Crystal  Space group  Functional  Result  measured
Ba3P3O10Cl  Pca21, no. 29  r2SCANh  atomic volume 16.6 Å^3/atom  volume 16.64 Å³/atom (293 K, diffraction)
wurtzite CdS  P63mc, no. 186  BLYP  static ε_r 11.0  static permittivity 9.53 (single crystal, SAW substrate)